{"compound": "delafossite YCuO2", "space_group": "#166", "system": "+1% axial strain along [0001] at fixed cross-section", "method": "PBE0", "computed smallest direct gap [eV]": 4.994}
{"compound": "Mg3SSeTe", "space_group": "P3m1", "method": "HSE03", "computed smallest direct gap [eV]": 2.057}
{"compound": "fluorite CdF2", "space_group": "Fm-3m", "system": "on the lattice of CaF2", "method": "PBEsol", "computed smallest direct gap [eV]": 3.306, "experiment": "unstrained CdF2 (Fm-3m): smallest direct gap 8.7 eV"}
{"compound": "Al3P2As", "space_group": "#156", "system": "-1.5% strain applied along the [0001] axis", "method": "PBE", "computed smallest direct gap [eV]": 2.273}